| Compound | Space group | System | Functional | Remark | Result | measured |
|---|---|---|---|---|---|---|
| chalcopyrite AgInS2 | I-42d | +3% shear strain between [100] and [001] | r2SCAN meta-GGA | - | frequency of the lowest Γ-point optical mode (negative values denote imaginary frequencies) 32.02 1/cm | - |
| Mg5NiO6 | C2/m | - | DFT (PBEsol) | - | frequency of the lowest Γ-point optical mode (negative values denote imaginary frequencies) 227.2 1/cm | - |
| triclinic C5H3ClN2O2 | #1 | pressure: 4 GPa | SevenNet-0+D3(BJ) (machine-learned potential) | - | frequency of the lowest Γ-point optical mode (negative values denote imaginary frequencies) 62.92 1/cm | - |
| tetragonal MoNi6In | #123 | - | HSE06 hybrid DFT | doubtful: it includes the strain energy of another functional's geometry | E_f 0.0 eV per atom | - |
| monoclinic Cu2HgSiSTe2Se | #8 | under +1.2% shear between [001] and [010] | PET-OMat-S (machine-learned potential) | - | strain energy 0.249 meV/atom; stress in shear 0.272 GPa | - |
| trigonal BiSBr | #156 | - | RS-DDH+SOC | - | calculated band gap 1.7 eV | BiSBr (Pnma): band gap = 1.95 eV (experimental value quoted from Springer Materials) |
| cubic Mn3Si | #221 | in the Mn3Ge lattice | HISS | - | calculated band gap 0.0 eV | unstrained Mn3Si (Fm-3m): band gap = 0 eV (a metal, no gap) |
| triclinic LaY3Ag4Te8 | #1 | - | DFT (PBEsol) | - | V/N 29 Å³ per atom | - |
| orthorhombic Mn5Fe | #65 | - | PBEsol+DMFT | - | max. long-lived d moment (PM state) 0.754 μ_B; maximum instantaneous local moment of a d shell 2.180 μ_B; quasiparticle mass enhancement 1.908 | - |
| rhombohedral CsNa2LaCl6 | #146 | - | HISS | doubtful | directionally averaged hole effective mass (harmonic mean) 2.732 m_0 | - |
| tetragonal Na2CsNbO4 | #121 | -3% biaxial strain parallel to (001) | DFT-LDA | - | strain energy 10.62 meV/atom; mean in-plane stress σ∥ (positive = tensile) -3.370 GPa | - |
| orthorhombic TiRhNiCu | #47 | - | HSE06 hybrid DFT | - | E_f -0.5 eV per atom | - |